Simulation summary

We ran DFT-PBEsol on Al4PAs3 (R3m) and found that its formation energy per atom is -0.5 eV per atom. When BaAgAs (P63/mmc) is calculated with DFT (LDA), the calculated energy band gap is 0.0 eV. We ran DFT-PBE on zinc-blende cadmium monosulfide (-0.5% biaxial strain in the (001) plane) (remark: without LO-TO splitting) and found that its highest optical phonon frequency at Γ is 221 cm⁻¹. As measured, CdS (F-43m) has a highest zone-centre phonon of 246 cm⁻¹ (film, 4.1 nm, 100 K, in situ resonant Raman). We ran DFT-PBEsol on tetragonal PbTiO3 (P4mm) (+1% biaxial strain in the (001) plane) and found that its orientationally averaged effective hole mass (harmonic average) is 0.474 m_e, its strain energy per atom is 1.332 meV per atom and its average in-plane stress (tensile positive) is 1.659 GPa. We ran GFN1-xTB (tight binding) on zinc-blende aluminum monophosphide (+2.25% shear strain between [110] and [001]) and found that its strain energy per atom is 1.634 meV per atom and its tangential stress is 1.098 GPa. We ran MACE-MPA-0 (machine-learned potential) on MgCdGe2O6 (R3) and found that its formation energy per atom is -1.9 eV per atom. When MgHfSi (P63/mmc) is calculated with PET-MAD-S 1.6 (machine-learned potential), the formation energy per atom is -0.2 eV per atom. When cubic zirconium oxide sulfide is calculated with SevenNet-l3i5 (machine-learned potential), the frequency of the lowest Γ-point optical mode (negative values denote imaginary frequencies) is 116.2 cm⁻¹. We ran PET-MAD-S 1.6 (machine-learned potential) on Ba2ZrTiO6 (P4/mmm) (+3% uniaxial strain along [110], other dimensions held) and found that its strain energy per atom is 10.81 meV per atom and its stress along the uniaxial loading direction (positive for tension) is 7.936 GPa. We ran DFT-PBEsol on WTi3O8 (C222) (+3% biaxial strain in the (010) plane, other dimensions held) and found that its largest local magnetic moment (spin contribution) is 0.335 Bohr magnetons, its strain energy per atom is 28.42 meV per atom and its average in-plane stress (tensile positive) is 12.29 GPa. When AlB2N2P (Cm) (-1.5% uniaxial strain along [001], other dimensions held) is calculated with PBE+D3(BJ), the calculated direct band gap is 1.899 eV. When diantimony triselenide (Sb2Se3) (Pnma) (-1% biaxial strain in the (100) plane) is calculated with DFT (LDA), the V/N is 26 Å^3/atom. In the lab, unstrained Sb2Se3 (Pnma) shows a volume of 27.09 Å³/atom (diffraction). We ran PET-MAD-S 1.6 (machine-learned potential) on Be2Zn3S4Se (R3m) (+0.8% uniaxial strain along [11-20]) and found that its strain energy per atom is 0.384 meV per atom and its stress along the uniaxial loading direction (positive for tension) is 0.851 GPa. When Mn2NiCuSb2 (R3m) (+0.8% uniaxial strain along [0001]) is calculated with DFT-PBE, the calculated energy band gap is 0.0 eV. When a two-dimensional (2D) nanosheet of PdTaNbS6 (+3% biaxial strain in its plane) is calculated with DFT-PBE, the density of states N(E) averaged over approximately EF ± 0.2 eV is 0.132 states/eV per atom. We ran DFT-PBE on HfTi2NbSi4 (Pmmm) and found that its frequency of the lowest Γ-point optical mode (negative values denote imaginary frequencies) is -42.75 cm⁻¹. When Sr2RuFeO6 (Fm-3m) is calculated with DFT-PBEsol, the density of states N(E) averaged over approximately EF ± 0.2 eV is 0.457 states/eV per atom, the spin polarization ratio near the Fermi energy is 30.02 % and the largest local magnetic moment (spin contribution) is 2.837 Bohr magnetons. We ran DFT-PBEsol on hexagonal indium mononitride (-1% uniaxial strain along [0001]) and found that its mean transverse strain ε_trans is 0.286 %. We ran DFT-PBE on Pb4SSeTe2 (Pmm2) (-0.8% biaxial strain in the (001) plane) and found that its orientationally averaged effective hole mass (harmonic average) is 0.124 m_e, its strain energy per atom is 1.073 meV per atom and its average in-plane stress (tensile positive) is -0.679 GPa. When Hf3Ti4N7 (R-3m) is calculated with DFT-PBE, the unit cell dimension a is 3.102 angstrom, the unit-cell parameter c is 53.00 angstrom, the density ρ is 9.305 g/cm³, the average nearest-neighbor distance is 2.184 angstrom, the shortest Ti–X distance (X in the first shell) is 2.147 angstrom and the longest Ti–neighbour distance in the first coordination sphere is 2.178 angstrom. We ran DFT-PBE on ordered Zn0.75Cd0.25F2 (Pm-3m) and found that its calculated energy band gap is 3.0 eV. We ran DFT-PBEsol on KHgAs3O6 (R3) and found that its frequency of the lowest Γ-point optical mode (negative values denote imaginary frequencies) is 51.47 cm⁻¹, its average electronic part of the relative permittivity is 4.372 and its long-wavelength refractive index n∞ averaged over polarisation directions is 2.091. We ran SevenNet-l3i5 (machine-learned potential) on Pt8Ge3Si5 (Pm) and found that its V/N is 16 Å^3/atom. We ran HSE06@PBE on a sheet of WMoSe4 (+0.75% uniaxial strain in its plane, at right angles to a shortest lattice vector) and found that its VBM depth below vacuum is 5.3 eV.